DFT results

When Zr₂SrBaO₆ in P4/mmm is calculated with r2SCANh, the volume per atom is 14.5 Å³ per atom. When InMgCuTe₃ in C222₁ is calculated with HSE06, the volume per atom is 31.6 Å³ per atom. We ran r2SCAN on LiPN2 in I-42d and found that its volume per atom is 9.3 Å³ per atom. As measured, it has a volume of 9.31 Å³/atom (diffraction). We ran PBEsol on SmCo3B2 in P6/mmm and found that its volume per atom is 10.8 Å³ per atom. Experimentally, it has a volume of 11.29 Å³/atom (diffraction). When ScZr3 in Pm-3m is calculated with PBEsol, the volume per atom is 22.3 Å³ per atom. When TiFe7 in Pmmm is calculated with r2SCAN, the volume per atom is 12.1 Å³ per atom. When CdSbAs in C2 is calculated with r2SCAN+rVV10, the volume per atom is 27.9 Å³ per atom. We ran HSE06+D3 on CdAg₂SiSe₄ in Pmn2₁ and found that its volume per atom is 24.6 Å³ per atom. We ran HSE06 on CoSmSrO₄ in I4mm and found that its volume per atom is 12.1 Å³ per atom. We ran r2SCAN on Pt₄Ho in Imma and found that its volume per atom is 17.0 Å³ per atom. When S in P3₂21 is calculated with optB86b-vdW, the volume per atom is 23.6 Å³ per atom. In the lab, S (Fddd) shows a volume of 25.52 Å³/atom (diffraction). When Sr2Sn in Pnma is calculated with HSE06, the volume per atom is 38.4 Å³ per atom. Experiment gives it a volume of 37.95 Å³/atom (diffraction). When BiTh in Pm3̄m is calculated with r2SCAN, the volume per atom is 30.9 Å³ per atom. When AuBaSb in P6₃/mmc is calculated with r2SCAN, the volume per atom is 31.3 Å³ per atom. In the lab, AuBaSb (P63/mmc) shows a volume of 30.23 Å³/atom (diffraction). When spinel Fe₂CdO₄ is calculated with PBE0, the volume per atom is 11.8 Å³ per atom. We ran r2SCAN on Sc3Ni2Zn3 in Cmcm and found that its volume per atom is 16.4 Å³ per atom.